Computed values

Crystal	Space group	Theory	Result	observed
α-calcium pentafluoroaluminate	-	r²SCAN	volume 13 Å³/atom	volume = 13.09 Å³/atom (diffraction)
3R-CuLaO2	-	r²SCAN+rVV10	shear modulus 26 GPa; Young's modulus 72 GPa	-
Au2HgP2	Cmcm	r²SCAN	formation energy -0.2 eV/atom	-
NbAcO4	I41/a, #88	DD-r²SCANH with spin-orbit coupling	excess of the least direct gap over the band gap by DD-r2SCANH 0.07 eV	-
PtThGe	I41md, #109	r²SCAN	theoretical band gap 0.0 eV	-
U2Mg2N5	Cmmm, #65	PBE	formation energy -1.0 eV/atom	-
FeRbSiO4	P63, #173	PBE	density 3.31 g/cm³; cohesive energy 5.34 eV/atom	-
Na2Cs4Se3	C2/m, #12	PBE	formation energy -1.1 eV/atom	-
KAs4O6F	P6mm, #183	HSE06	theoretical least direct gap 4.22 eV	-
PbBaTeO6	P312, #149	AFQMC on cohesion (against r²SCAN)	correction by AFQMC to the cohesive energy 0.04 eV per atom	-
yellow-phase RbSnI3	Pnma	r²SCAN+rVV10	density 4.52 g/cm³; energy above competing phases 15 meV/atom; cohesive energy 2.74 eV/atom	-
CsK2MnO4	I-42m	r²SCAN+U	largest atomic moment 1.57 μB; magnetisation 0.00 T; lead of parallel spins over the best other order -1 meV per magnetic atom	-